First-principles data

## MnYCsCl6 (space group P-31m, No. 162)
DFT-PBEsol results
magnetic moment: 0.56 μB per atom

## KFe2Se2 (space group I4/mmm, No. 139)
revTPSS results
magnetic moment: 1.19 μB per atom

## AuGdOSe (space group P4/nmm, No. 129)
WC results
magnetic moment: 1.75 μB per atom

## MnCo5Ga2 (space group I4/mmm), +2% biaxial strain in the (110) plane, other dimensions held
DFT-PBEsol results
magnetic moment: 1.14 μB per atom

## D019 Co3W (space group P63/mmc, No. 194), ε_biax = -2.4% in the (0001) plane
MS-PBEl results
magnetic moment: 0.35 μB per atom

## Mn2Cd2SSe3 (space group P1, No. 1)
TPSS results
magnetic moment: 0.00 μB per atom

## AlCuCo2 (space group P4/mmm, No. 123)
DFT (LDA) results
magnetic moment: 0.27 μB per atom

## Mn6CN2 (space group P-31m, No. 162), at 10 gigapascals
rev-vdW-DF2+SOC results
magnetic moment: 1.05 μB per atom

## MnFe3Ga4 (space group P4/mmm)
AM05 results
magnetic moment: 0.47 μB per atom

## SnFe3S2 (space group P63/mmc, No. 194)
r2SCAN+rVV10 results
magnetic moment: 1.38 μB per atom

## Pt3Co (space group I4/mmm, No. 139)
PBEsol+SOC results
magnetic moment: 0.64 μB per atom
expt.: Co0.25Pt0.75 (Pm-3m): saturation moment per atom = 0.7 μB

## Ni (space group Pm-3n)
rSCAN results
magnetic moment: 0.67 μB per atom
expt.: Ni (Fm-3m): saturation moment per atom = 0.616 μB

## CuHfF6 (space group P-3, No. 147)
DFT-PBEsol results
remark: doubtful
magnetic moment: 0.13 μB per atom

## Zn3Fe2Ge (space group P63/mmc, No. 194)
rev-vdW-DF2 results
magnetic moment: 0.80 μB per atom

## VNbTi2O8 (space group P2/m, No. 10)
AM05 results
magnetic moment: 0.17 μB per atom

## CoAu2MgC (space group P4/mmm, No. 123), in the MgRh2CoC lattice
DFT (LDA) results
magnetic moment: 0.00 μB per atom

## FeRh6Pd (space group Pmm2)
DFT-HSE06 results
remark: not the ground state
magnetic moment: 1.43 μB per atom

## Cr3Fe5 (space group Cmmm), -1% biaxial strain in the (001) plane
DFT-PBEsol results
remark: doubtful
magnetic moment: 0.39 μB per atom

## FeNaClBr3 (space group P1, No. 1)
DFT-HSE06 results
magnetic moment: 0.00 μB per atom

## Co2FeTa2 (space group Immm, No. 71)
OFR2 results
magnetic moment: 0.42 μB per atom

## Cr2MnGeS6 (space group R3, No. 146), R3 ordering, 38% unlike pairs
DFT-r2SCAN results
magnetic moment: 1.07 μB per atom

## CrCl6 (space group P-31m, No. 162)
rev-vdW-DF2 results
magnetic moment: 0.01 μB per atom

## Pd5Co (space group P-62m, No. 189), two-up, one-down spin sequence
BLYP results
magnetic moment: 0.22 μB per atom

## MnAu4Se4 (space group I-42m, No. 121)
DFT-HSE06 results
magnetic moment: 0.44 μB per atom

## Al6Co5Pt (space group Cmmm, No. 65), at 2 gigapascals
DFT-r2SCAN results
magnetic moment: 0.20 μB per atom

## Zn2CoMn (space group P4/mmm, No. 123)
DFT-PBEsol results
magnetic moment: 1.07 μB per atom

## Co8Ir3Fe3 (space group Cmmm, No. 65)
DFT-r2SCAN results
magnetic moment: 1.85 μB per atom

## Fe2YGe2 (space group I4/mmm, No. 139), (001) in-plane biaxial strain of +2.25%, no out-of-plane cell relaxation
DFT-PBEsol results
remark: doubtful
magnetic moment: 0.14 μB per atom

## nickel titanate (space group R32, No. 155), (0001) in-plane biaxial strain of -4.5%, no out-of-plane cell relaxation
DFT-PBEsol results
remark: not the ground state; doubtful: the cell isn't fully relaxed
magnetic moment: 0.39 μB per atom
expt.: unstrained NiTiO3 (R-3): saturation moment per atom = 0.446 μB (in a saturating field, 1.5 K, pulsed-field magnetisation)

## C12H24MnN6O2S4 (space group P21/c)
HSE06+D3(BJ) results
magnetic moment: 0.10 μB per atom

## TiHf2O5 (space group Cmc21, No. 36), at 2 gigapascals
DFT-HSE06 results
magnetic moment: 0.25 μB per atom

## MgFeIr (space group Imma), spins 90° spiral
DFT-PBEsol results
magnetic moment: 0.00 μB per atom